DFT results

formula	symmetry	case	functional	remark	result	experiment
orthorhombic ordered Ge0.5Si2.5C	Pmm2	+1% (001) biaxial strain, out-of-plane dimension fixed	GFN1-xTB (tight binding)	-	calculated minimum vertical band gap 0.705 eV	-
cubic titanium disilicide	Fm-3m	-	DFT (PBE)	-	lowest zone-centre optic mode frequency (negative when imaginary) 191.7 1/cm	-
tetragonal tin disulfide	I-42d	-	HSE06@PBE	-	calculated band gap 2.55 eV	SnS2 (P-3m1): band gap 2.17 eV
Mg2Co3Fe3C2	P-4m2	-	MACE-MPA-0 (machine-learned potential)	-	mean atomic volume 11.0 A^3/atom	-
tetragonal Cd2Pd	I4/mmm	-	PET-OMat-S (machine-learned potential)	doubtful: it includes the strain energy of another functional's geometry	enthalpy of formation -0.27 eV per atom	-
rhombohedral ordered GaTe0.5Se0.5	R3m	uniaxial strain ∥ [1-100]: +2.25%	PET-OMat-S+D3(BJ) (machine-learned potential)	without LO-TO splitting	maximum zone-center phonon frequency (no LO-TO splitting) 283 1/cm	-
NbMoO5	Amm2	at 2 GPa	DFT (PBE)	-	mean atomic volume 13.6 A^3/atom	-
altaite (lead telluride)	-	under biaxial strain of +1% in the (001) plane	WC	-	mean atomic volume 33.9 A^3/atom	unstrained PbTe (Fm-3m): volume 33.61 Å³/atom (298 K, diffraction)
tetragonal niobium phosphide	I41md	+3% (110) biaxial strain, out-of-plane dimension fixed	DFT (PBEsol)	-	calculated band gap 0.00 eV	unstrained NbP (I41md): band gap 0 eV (a metal, no gap)
monoclinic Ge2Si2TaZr3	Pm	-	optB88-vdW	-	enthalpy of formation -0.59 eV per atom	-
monoclinic NiRu2Si4V	Pm	-	r2SCAN meta-GGA	doubtful: the average over energy may be far from the value at the Fermi level itself, and can even change the other way	mean density of states in a window of roughly ±0.2 eV centred on E_F 0.600 states/eV per atom	-
cubic AlMoNi2	Fm-3m	-	revPBE	-	mean density of states in a window of roughly ±0.2 eV centred on E_F 0.868 states/eV per atom; mean magnitude of the group velocity on the Fermi surface 3.076 10⁵ m/s	-
orthorhombic KOTeV	Pmm2	-	SevenNet-0 (machine-learned potential)	doubtful: it relaxed to a cell whose proportions differ from the given one's by over 8%	B_0 28 GPa	-
rhombohedral C2NbTi	R-3m	-	r2SCAN meta-GGA	-	mean atomic volume 10.7 A^3/atom	-
cubic lanthanum ferrite	Pm-3m	-	SevenNet-0 (machine-learned potential)	-	mean atomic volume 12.4 A^3/atom	LaFeO3 (Pnma): volume 12.10 Å³/atom (50 K, diffraction)
In6S2Se3Te	-	nanosheet	HSE06@PBE	-	calculated band gap 2.15 eV	-